Calculations on Co3NiSi8 in Pm-3m (+1.6% uniaxial strain along [001]) with PBE yield a mean atomic volume of 13 Å3/atom.
Calculations on NbMoN2 in P63/mmc with rSCAN yield a mean atomic volume of 10 Å3/atom.
Calculations on theta-Al2O3 with rigid-ion Morse (force field) yield a mean atomic volume of 9 Å3/atom. In experiments on it, the volume is 9.37 Å³/atom (diffraction).
With MACE-MPA-0 (machine-learned potential), we obtain for Hf2LaKO6 in Amm2 a mean atomic volume of 14 Å3/atom.
Calculations on Ge4SSeTe2 in C2/m with LDA yield a mean atomic volume of 22 Å3/atom.
With PBE, we obtain for NiAs-type TiS a mean atomic volume of 15 Å3/atom. As measured, it has a volume of 15.18 Å³/atom (diffraction).
With revPBE, we obtain for ScYLa2O6 in Amm2 a mean atomic volume of 16 Å3/atom.
With PET-OMat-S+D3(BJ) (machine-learned potential), we obtain for AlIrRuTi in P4mm (at 9 GPa) a mean atomic volume of 13 Å3/atom.